First-principles data

GGA-PBEsol gives O'3-NiNaO2 (-1.5% biaxial strain in the (001) plane) a DOS within ~0.2 eV of EF of 0.260 states/eV per atom, an avg. Fermi velocity vF of 1.405 10⁵ m/s, a near-EF spin polarization of 90.05 %, a largest on-site spin moment of 0.701 μB, an energy difference ΔE with respect to the unstrained lattice of 4.365 meV atom⁻¹ and a mean in-plane stress (negative in compression) of -4.565 GPa. As measured, unstrained NiNaO2 (monoclinic Jahn-Teller distorted layered structure, C2/m) has an ordered moment of 1 μB (powder, for Ni, neutron diffraction).
HSE gives B2 RuTi a DOS within ~0.2 eV of EF of 0.168 states/eV per atom, an avg. Fermi velocity vF of 7.314 10⁵ m/s, a shear modulus (VRH average) of 135.2 GPa, an aggregate Young's modulus Y (VRH) of 342.0 GPa, a C11 of 494.1 GPa and a C12 of 116.5 GPa.